We ran DFT-r2SCAN on ordered AlAs0.5Sb0.5 (Pmn2_1) and found that its effective mass of electrons is 0.24 mₑ.
When Sr2Ag6AlGa3 (P-6m2) is calculated with DFT-HSE06, the mean atomic volume is 21 Å³ per atom.
We ran DFT-PBEsol on Zr4TiIn (P4/mmm) (remark: without LO-TO splitting) and found that its highest phonon wavenumber at q = 0 (without LO–TO splitting) is 227 cm-1.
When BeSiB (F-43m) is calculated with HISS, the calculated E_gap is 0.0 eV.
When HfZn3 (Pm-3m) is calculated with SCAN, the mean density of states in a window of roughly ±0.2 eV centred on EF is 0.582 states/eV per atom and the average electron speed at the Fermi level is 5.053 10⁵ m/s.
We ran DFT-r2SCAN on Ba2SrSc (P4mm) (remark: doubtful: two programs disagree under PBEsol) and found that its out-of-plane (c-axis) ρλ product is 35.73 10⁻¹⁶ Ω m².
When α-PbO2 (Pbcn) is calculated with DFT-PBEsol, the mean atomic volume is 14 Å³ per atom. Measurements on PbO2 (Pbcn) find a volume of 13.49 Å³/atom (diffraction).
When In2O3 (Pbcn) (+1.5% [010] uniaxial strain) is calculated with DFT-r2SCAN, the softest optical mode frequency at q = 0 (negative if unstable) is 96.84 cm-1, the average high-frequency dielectric constant is 4.713 and the n∞ (orientational average) is 2.171. As measured, unstrained In2O3 (Ia-3) has an electronic permittivity of 4.08 (single crystal) and a refractive index of 1.95 (at 1250 nm).